DFT results

According to DFT (LDA), the (100) facet of InI (indium(I) iodide) (Cmcm, no. 63) (9.5 Å film) has an E<sub>vac</sub> − E<sub>VBM</sub> of 5.55 eV.
According to DFT-PBE, ZrN (P63/mmc) has an atomic volume of 12.3 Å^3/atom. Experimentally, ZrN (Fm-3m) has a volume of 11.99 Å³/atom (diffraction).
According to DFT (r2SCAN), the ordered In<sub>0.5</sub>Ga<sub>0.25</sub>Al<sub>0.25</sub>P (010) surface (Cm, no. 8) (10.0 Å film) has an E<sub>vac</sub> − E<sub>VBM</sub> of 5.59 eV.
According to DFT (r2SCAN), the CN<sub>2</sub>Ti<sub>3</sub> (100) surface (C2/m, no. 12) (4.5 Å film) has an electron work function of 3.74 eV.